[PET-OMat-S (machine-learned potential)] rhombohedral Ge₅Si₉ [R3m], Sb-on-Ge substitution (SbGe) (site 4 of 5), 1 in 15: substitutional energy = 0.83 eV
[DFT-PBEsol] trigonal Al₂Co [P-3m1], (11-20) slab, 5.5 Å film: magnetic moment per atom = 0.29 μB per atom
[DFT (LDA)] GaAlN2 [Pmn21], (100) surface, 9.4 Å film: valence band maximum below the vacuum level = 6.17 eV
[LAK] tetragonal ordered Mg₀.₅Zn₀.₅O [P4/mmm], neutral vacancy on the Zn sublattice (VZn), 32-atom cell (remark: doubtful: the moment doesn't fit the electron count, so bands are partly filled on this k-mesh): net spin magnetization integrated over the cell = 1.776 μB, highest spin moment of any atom = 0.129 μB
[PBEsol0] monoclinic ordered Hf₀.₅Ti₀.₅O₂ [P2/c], (001) slab, 7.6 Å film: calculated smallest direct gap = 4.796 eV
[HSE06@PBE] rock-salt rubidium hydride, (110) slab, 12.6 Å film: calculated smallest direct gap = 3.545 eV [measured: bulk RbH (Fm-3m): band gap 4.91 eV (powder, optical transmission)]
[DFT-PBEsol] tetragonal Ni₂LuSi₂ [I4/mmm], neutral vacancy on the Ni sublattice (VNi), under -1% of biaxial strain in the (001) plane, 25-atom cell: electronic density of states near the Fermi level (within about 0.4 eV) = 0.583 states/eV per atom
[DFT-PBEsol] A-type lanthanum sesquioxide, (0001) slab, 6.0 Å film: valence band maximum below the vacuum level = 5.63 eV
[MS2] In2PAs [Pm], neutral P-on-In antisite (site 6 of 6), 24-atom cell, from the pure elements (remark: doubtful: it includes the strain energy of another functional's geometry): formation energy E_f = 2.21 eV
[PW91] tetragonal Ni₂CaAs₂ [I4/mmm], (100) slab, 6.2 Å film: electron work function = 4.06 eV
[MACE-MPA-0 (machine-learned potential)] orthorhombic ordered Ga₀.₂Al₀.₈As [Imm2], (100) slab, 4.0 Å film: surface energy γ = 0.61 J m-2
[DFT-PBE] monoclinic Ga₂AlLi₃O₆ [C2/m]: compression modulus = 129 GPa
[DFT-PBEsol] orthorhombic Cr₂WSi₆ [C222], neutral vacancy on the W sublattice (VW), 36-atom cell, from the pure elements: formation energy E_f = 2.57 eV
[DFT-r2SCAN] anatase TiO2 [I41/amd], Sb substituting for Ti, 25% Sb: cell parameter a = 3.847 Å, c-axis lattice parameter = 9.794 Å, mean distance between the dopant and its 6 nearest neighbours = 2.013 Å, change in average atomic volume = 5.421 %
[DFT-PBEsol] monoclinic Cu₃Ni₂ [C2/m], (001) slab, 10.6 Å film: electron work function = 4.82 eV
[DFT-r2SCAN] tetragonal bismuth(III) oxybromide [P4/nmm], sheet, 1 layer (remark: doubtful: it includes the strain energy of another functional's geometry): formation enthalpy = -1.31 eV/atom